Simulation summary

formula	space group	system	theory	remark	result	lab value
chalcopyrite MgSiN2(110) surface	I-42d, no. 122	film thickness 8.2 Å	HSE06@PBE	-	calculated E_gap 3.76 eV	bulk MgSiN2 (Pna21): band gap = 5.6 eV (X-ray emission and absorption)
Al5GaN6	P31m	Cd substituting for Al (site 2 of 2), 20% Cd	DFT-HSE06	-	calculated largest gap near EF 3.016 eV; calculated energy gap between occupied and unoccupied states 0.000 eV; max. atomic spin moment ms 0.276 μB	-
monoclinic TiSi2O6	C2, no. 5	-	DFT-PBEsol	-	mean atomic volume 14.7 Å³/atom	-
InAlN2	-	(010) film, about 12 Å thick (on the ordered crystal's own axes), with Y for the outermost In	HSE06@PBE	-	ionisation energy 3.83 eV	-
rock salt HfC	-	-	DFT-PBE	-	mean atomic volume 12.5 Å³/atom	-
zinc blende SiGe	-	substitutional Ga impurity at the Si site (Ga_Si), site fraction 1/16	PW91	-	calculated largest gap near EF 0.583 eV; calculated energy gap between occupied and unoccupied states 0.000 eV	Si0.5Ge0.5 (alloy, amorphous): optical gap = 1.43 eV (film, hydrogenated a-Si,Ge:H, about 50 at.% Ge, magnetron sputtered, Tauc plot)
Ge	Ia-3	-	SevenNet-0 (machine-learned potential)	-	mean atomic volume 21.9 Å³/atom	Ge (Fd-3m): volume = 22.63 Å³/atom (298 K, diffraction)
hexagonal AlB2(11-20) surface	P6/mmm, no. 191	film thickness 7.5 Å	rev-vdW-DF2	doubtful: it includes the strain energy of another functional's geometry	E_surf 2.24 J m⁻²	-
tetragonal Sc3InN4(110) surface	P4/mmm, no. 123	film thickness 9.1 Å	DFT (LDA)	-	ionisation energy 4.12 eV	-
Sn2Ge2SeS7	-	two-dimensional crystal	SCAN	-	calculated E_gap 1.08 eV	-
rhombohedral MgZnO2	R3m, no. 160	-	PBE0@PBE	-	calculated E_gap 4.09 eV	Mg0.5Zn0.5O (alloy): band gap = 4.5 eV (film)
rhombohedral CdAl2SO3	R-3m, no. 166	substitutional Ag impurity at the Cd site (Ag_Cd), site fraction 1/4	DFT (LDA)	doubtful: it includes the strain energy of another functional's geometry	energy of substitution 2.20 eV	-